[AK13] t-hafnium dioxide, +1.6% strain applied along the [110] axis: theoretical band gap Eg = 5.27 eV; vs measured: unstrained HfO2 (phase not stated): band gap 5.68 eV
[r2SCAN] Zr2TiMoN4 [P2/m], +3% biaxial strain in the (100) plane: atomic volume = 11.3 A^3/atom
[MACE-MPA-0 (machine-learned potential)] In5GaSe8 [I-4]: formation energy = -0.49 eV/atom
[PET-OMat-S (machine-learned potential)] Ta2MoOs [Fm-3m], +1.5% biaxial strain in the (111) plane: elastic strain energy = 9.136 meV atom⁻¹, mean in-plane stress σ∥ (positive = tensile) = 5.925 GPa
[PBEsol] CaTcF6 [R-3], -3% biaxial strain in the (0001) plane, other dimensions held: elastic strain energy = 4.741 meV atom⁻¹, mean in-plane stress σ∥ (positive = tensile) = -0.341 GPa
[PET-OMat-S (machine-learned potential)] cubic NiAl₂ [#225], fixed NiSi₂ cell: bulk elastic modulus = 201 GPa
[PBEsol+D3(BJ)] monoclinic C₆H₄ClNO [#4], +2% biaxial strain parallel to (100): theoretical lowest direct bandgap = 0.633 eV
[rVV10] orthorhombic C₂N₂S [#61], +1% biaxial strain parallel to (100): conduction-band effective mass = 1.71 m_e
[rVV10] orthorhombic C₅H₅NO₃ [#62], at a pressure of 1 GPa: atomic volume = 9.1 A^3/atom; vs measured: C5H5NO3 (Pnma) at ambient pressure: volume 10.29 Å³/atom (293 K, diffraction)
[WC] chalcopyrite silver aluminum ditelluride: theoretical lowest direct bandgap = 1.067 eV; vs measured: band gap 2.27 eV (chalcopyrite, 300 K)
[rVV10] triclinic C₁₄H₁₂N₂O₄ [#2] (remark: doubtful): conduction-band effective mass = 3.40 m_e
[r2SCAN] orthorhombic Ta₅Sn [#65]: formation energy = -0.04 eV/atom